DFT results

Experimentally, unstrained LiF (Fm-3m) has a volume of 8.17 Å³/atom (diffraction).
Q: What does GGA-PBEsol give for wurtzite LiF (biaxial ε∥ = +2%, (0001) plane)?
A: The volume is 10.0 Å³/atom.

Task: estimate the vdW-DF-cx result for Sn₃CGe₂ in I4̄m2.
Answer: volume 24.8 Å³/atom